## TaTiSi2 (R-3m), -1% biaxial strain in the (0001) plane
DFT (PBE) results
density of states within about 0.2 eV of the Fermi level: 0.588 states/eV per atom
mean Fermi velocity: 4.113 10⁵ m/s

## Ba₂TiNbO₆ (P4/mmm)
MACE-MPA-0 (machine-learned potential) results
remark: without LO-TO splitting
highest zone-center phonon: 463 cm-1

## GaBNAs (P6̄m2)
MACE-MPA-0 (machine-learned potential) results
remark: doubtful: it includes the strain energy of another functional's geometry
formation energy: 0.13 eV/atom

## TaNbC (P3m1)
DFT (PBE) results
density of states within about 0.2 eV of the Fermi level: 0.292 states/eV per atom

## CrO₃ (Ama2), -0.8% biaxial strain in the (010) plane
DFT-LDA results
energy relative to the unstrained cell: 0.345 meV/atom
mean in-plane stress, positive in tension: -0.544 GPa

## ordered Hf₀.₅Zr₀.₅N (P4/mmm), -3% biaxial strain in the (001) plane
PET-MAD-S 1.6 (machine-learned potential) results
remark: without LO-TO splitting
highest zone-center phonon: 572 cm-1

## Cu3Fe3SSe5 (P3m1), +1% biaxial strain in the (0001) plane
rev-vdW-DF2 results
volume: 19.4 Å³/atom

## HfZrTiSe₆, 2D form, -2.4% biaxial strain in its plane
vdW-DF-cx results
work function: 5.38 eV

## ZnZr₂ (I4/mmm)
DFT-LDA results
computed band gap: 0.00 eV

## B₅AlN₃Sb₃ (Pm)
DFT (PBE) results
mean distance from the B site to its first shell of neighbours: 2.046 Å

## ordered W₀.₅Mo₀.₅N (P6₃/mmc), -0.8% biaxial strain in the (0001) plane
DFT (PBE) results
computed band gap: 0.00 eV

## CoB (Pnma), +0.8% biaxial strain in the (001) plane
DFT-LDA results
energy relative to the unstrained cell: 1.642 meV/atom
mean in-plane stress, positive in tension: 4.343 GPa

## SnCdSe₂, 2D form, +1.5% uniaxial strain along a shortest lattice vector
DFT (PBE) results
remark: doubtful
ionization potential: 5.49 eV

## Fe3Ge (Pm-3m)
BLYP results
volume: 12.9 Å³/atom
experiment: Fe3Ge (P63/mmc): volume = 12.21 Å³/atom (diffraction)

## Sc₂InGa₃N₆ (Pm)
DFT (PBEsol) results
electron effective mass: 0.22 m_e

## MnCoPtCu (Pmmm)
DFT (PBEsol) results
formation energy: -0.06 eV/atom

## MgCdZn2Se4 (P3m1)
MACE-MPA-0 (machine-learned potential) results
volume: 26.2 Å³/atom

## ordered Si₀.₅Ge₀.₂₅Sn₀.₂₅ (Cm), +3.6% shear strain between [010] and [100]
vdW-DF2 results
density of states within about 0.4 eV of the Fermi level: 0.106 states/eV per atom

## Pb2SnTi3O9 (P-3m1)
r2SCAN meta-GGA results
hole mass (harmonic mean over directions): 0.450 m_e

## ScAl₂N₃ (Cm), +2.4% uniaxial strain along [100], other dimensions held
SevenNet-0 (machine-learned potential) results
energy relative to the unstrained cell: 5.452 meV/atom
uniaxial stress, positive in tension: 6.088 GPa

## TlScTi2S6 (Pmm2)
PET-OMat-S (machine-learned potential) results
remark: without LO-TO splitting
highest zone-center phonon: 422 cm-1

## Hf₃Nb₃CrN₇ (Cm)
SevenNet-0 (machine-learned potential) results
shear modulus (Hill average): 76.50 GPa
Young's modulus (Hill average): 210.6 GPa
Poisson's ratio (Hill average): 0.377
longitudinal speed of sound in a polycrystal: 6.143 km/s
transverse speed of sound in a polycrystal: 2.732 km/s
elastic Debye temperature: 410.7 K

## ordered Si₂.₂₅Ge₀.₇₅N₄ (P1)
DFT (PBE) results
longest distance from N to its first shell of neighbours: 1.869 Å

## alpha-W, +2% biaxial strain in the (001) plane
SCAN results
density of states within about 0.2 eV of the Fermi level: 0.414 states/eV per atom
mean Fermi velocity: 8.590 10⁵ m/s